DFT results

PBEsol predicts that Sc₂Ni₃Pt in R3̄m (remark: without LO-TO splitting) has a top zone-centre optical mode of 334 cm-1.

PBEsol gives Mo₂PtRh in Pmm2 (remark: without LO-TO splitting) a top zone-centre optical mode of 230 cm-1.

SevenNet-0 (machine-learned potential) predicts that CaCu₂SiSe₄ in I4̄2m (remark: doubtful: it relaxed to a cell whose proportions differ from the given one's by over 8%; without LO-TO splitting) has a top zone-centre optical mode of 384 cm-1.

PET-OMat-S (machine-learned potential) predicts that Ba₂CoSbO₆ in Fm3̄m (remark: not the ground state; without LO-TO splitting) has a top zone-centre optical mode of 620 cm-1.

LDA predicts that AlTe in Fm-3m (-1.5% uniaxial strain along [001]) (remark: without LO-TO splitting) has a top zone-centre optical mode of 186 cm-1.

r2SCAN gives Ga2O3 in R3m (remark: without LO-TO splitting) a top zone-centre optical mode of 720 cm-1. Experimentally, Ga2O3 (C2/m) has a highest zone-centre phonon of 767 cm⁻¹ (at room temperature, by Raman scattering, on a single crystal).

PBEsol gives MgSe (magnesium selenide) in P4₂/mnm (shear strain of +3.38% between the [001] and [110] directions) (remark: without LO-TO splitting) a top zone-centre optical mode of 310 cm-1.

rev-vdW-DF2 gives HfSeH₂ in R3m ((0001) in-plane biaxial strain of -2.25%, no out-of-plane cell relaxation) (remark: without LO-TO splitting) a top zone-centre optical mode of 1524 cm-1.

SevenNet-l3i5 (machine-learned potential) predicts that Cd₂PtAg in P4/mmm (remark: without LO-TO splitting) has a top zone-centre optical mode of 164 cm-1.

r2SCAN predicts that BaMg2O3 in Immm (-0.8% biaxial strain in the (100) plane) (remark: without LO-TO splitting) has a top zone-centre optical mode of 547 cm-1.

r2SCAN predicts that Ca₂OSe in I4̄2d (remark: without LO-TO splitting) has a top zone-centre optical mode of 431 cm-1.

r2SCAN predicts that Cd3ZnS3Te in P3m1 (remark: without LO-TO splitting) has a top zone-centre optical mode of 319 cm-1.